Compound & Symmetry & Method & Shear modulus μ [GPa] & Modulus of elasticity in tension [GPa] & experimental value \\
\hline
Sr3MoO6 & R-3 & r²SCAN+U & 38 & 101 & - \\
TlGaO$_{3}$ & Pnma, no. 62 & DFT (r2SCAN) & 79 & 207 & - \\
KPdSe & P2$_{1}$/c, no. 14 & DFT (r2SCAN) & 8 & 23 & - \\
LiAsTeO$_{6}$ & P4$_{2}$nm, no. 102 & r²SCAN+rVV10 & 103 & 259 & - \\
CoMnO4 & Pmm2 & r²SCAN+U+rVV10 & 60 & 149 & - \\
Sc$_{4}$CO$_{3}$ & Pm-3m, no. 221 & DFT (r2SCAN) & 140 & 337 & - \\
LuScMg$_{4}$Rh$_{4}$ & Cmmm, no. 65 & DFT (r2SCAN) & 50 & 126 & - \\
Hf$_{3}$Zr$_{9}$O$_{23}$ & P1, no. 1 & DFT (r2SCAN) & 88 & 224 & - \\
NiMn2TiO6 & R-3 & r²SCAN+U & 82 & 214 & - \\
NdAgS$_{2}$ & R-3m, no. 166 & r²SCAN+rVV10 & 19 & 52 & - \\
LiYTe2 & P-3m1 & DFT (r2SCAN) & 22 & 54 & - \\
CaMgSbBr & P6$_{3}$mc, no. 186 & r²SCAN+rVV10 & 17 & 45 & - \\
Mo$_{10}$Ru$_{15}$Ir$_{14}$Zn$_{21}$ & C2/m, no. 12 & DFT (r2SCAN) & 104 & 271 & - \\
La$_{3}$GeC & Pnma, no. 62 & DFT (r2SCAN) & 26 & 68 & - \\
Ca$_{2}$Ti$_{3}$Ge$_{4}$ & P2$_{1}$/c, no. 14 & DFT (PBEsol) & 61 & 150 & - \\
Th$_{5}$InAs$_{4}$ & Cmcm, no. 63 & DFT (r2SCAN) & 47 & 121 & - \\
strontium oxide (SrO) & P6$_{3}$/mmc, no. 194 & DFT (r2SCAN) & 49 & 124 & SrO (cubic, Fm-3m): shear modulus 59 GPa (polycrystal, 293 K), Young's modulus 143 GPa (polycrystal, 293 K) \\
AsTeS$_{2}$ & P1, no. 1 & r²SCAN+rVV10 & 5 & 13 & - \\
Ba4Sc7HfZr4AsS23 & P1 & r²SCAN+rVV10 & 27 & 68 & - \\
TlCuO2 & R-3m & DFT (r2SCAN) & 21 & 60 & - \\
TiCoGa$_{4}$Si & P4/mmm, no. 123 & DFT (r2SCAN) & 46 & 123 & - \\
SrNi$_{2}$Al$_{3}$ & Cmcm, no. 63 & DFT (r2SCAN) & 53 & 132 & - \\
ZnFeCr$_{4}$O$_{8}$ & F222, no. 22 & r²SCAN+U & 72 & 192 & - \\
Co$_{3}$BeAl$_{2}$ & P-3m1, no. 164 & DFT (r2SCAN) & 137 & 335 & - \\
SnGe$_{2}$Si & Pc, no. 7 & DFT (r2SCAN) & 49 & 118 & - \\
C$_{3}$H$_{10}$PO$_{3}$N & P2$_{1}$, no. 4 & r²SCAN+rVV10 & 9 & 23 & - \\
PdSbO4 & I41md & DFT (r2SCAN) & 67 & 179 & - \\
AgCr2As2S4 & P3m1 & DFT (r2SCAN) & 26 & 68 & - \\
gallium arsenide (GaAs) & P4$_{2}$/mnm, no. 136 & DFT (r2SCAN) & 30 & 78 & GaAs (F-43m): Young's modulus 117 GPa; GaAs (phase not stated): shear modulus 46.6 GPa (isotropic average) \\
MoN & P63/mmc & DFT (r2SCAN) & 225 & 562 & MoN (P63mc): shear modulus 190 GPa (ultrasonic sound velocities) \\
AuGeAsTe & R3m, no. 160 & r²SCAN+rVV10 & 12 & 34 & - \\
CuSO$_{4}$·H$_{2}$O & P-1, no. 2 & DFT (r2SCAN) & 26 & 65 & - \\